First-principles data

LaFeSnN (space group #129), collinear AFM, moments changing sign from one (110) plane to the next; DFT (r2SCAN); V/N 18.8 Å^3/atom
HfSe₃ (hafnium triselenide) (space group #63); DFT (LDA); V/N 22.3 Å^3/atom
C₄H₁₀N₂Se₄ (space group #14); rVV10; V/N 12.3 Å^3/atom
HfCl₄ (hafnium tetrachloride) (space group #13), (001)-plane biaxial strain: +1%; PET-MAD-S 1.6+D3(BJ) (machine-learned potential); V/N 27.6 Å^3/atom [lab value: unstrained HfCl4 (P2/c): volume = 27.35 Å³/atom (diffraction)]
Sc₅SeP₄ (space group #166); DFT (r2SCAN); V/N 19.1 Å^3/atom
Ca₇Sb₃O₂ (space group #139); DFT (LDA); V/N 22.6 Å^3/atom
Ru₂Co₁₁NiZn₂ (space group #139), (001)-plane biaxial strain: -1%; DFT-PBEsol; V/N 10.9 Å^3/atom
GaInCr₂O₈ (space group #164); MS-PBEl; V/N 16.0 Å^3/atom
ε-iron monosilicide (space group #198), (110)-plane biaxial strain: -4.5%; DFT (LDA); V/N 9.9 Å^3/atom
Nb₃MoRu₂ (space group #123), (001)-plane biaxial strain: -2%; DFT (r2SCAN); V/N 15.7 Å^3/atom
MoFe₂Ni₅ (space group #139); DFT-PBEsol (remark: doubtful); V/N 11.1 Å^3/atom
In₃Ga₃P₂As₄ (space group #156); SCAN; V/N 24.6 Å^3/atom
Sr2CaRuO6 (space group I4/m), -1.6% biaxial strain in the (001) plane; DFT-PBEsol; V/N 13.1 Å^3/atom
KLiSeO4 (space group I-4m2); DFT-PBEsol; V/N 23.2 Å^3/atom
CdAuSb (space group #186); MACE-MPA-0 (machine-learned potential); V/N 24.5 Å^3/atom
Y₄Po₃Te (space group #221); DFT-PBEsol; V/N 29.9 Å^3/atom
MoP (space group P63/mmc); DFT-PBEsol; V/N 14.1 Å^3/atom [lab value: MoP (P-6m2): volume = 14.35 Å³/atom (diffraction)]
Sc2Zr6SO (space group Fm-3m); DFT (r2SCAN); V/N 21.0 Å^3/atom
TiZr₅C₆ (space group #12); PET-MAD-S 1.6 (machine-learned potential); V/N 12.7 Å^3/atom
PbCu₂SiTe₄ (space group #23); PET-OMat-S (machine-learned potential); V/N 28.7 Å^3/atom
Sn2TiTe2Se4 (space group C2/m); r2SCAN+rVV10; V/N 27.3 Å^3/atom
ordered InSb₀.₂As₀.₈ (space group #139); PET-OMAD-S (machine-learned potential); V/N 23.6 Å^3/atom
Ru2Ir9Co (space group P4/mmm), at 3 GPa; DFT (r2SCAN); V/N 13.8 Å^3/atom
NiPt₃Si₈ (space group #221), (110)-plane biaxial strain: +2.4%; DFT-PBEsol; V/N 15.6 Å^3/atom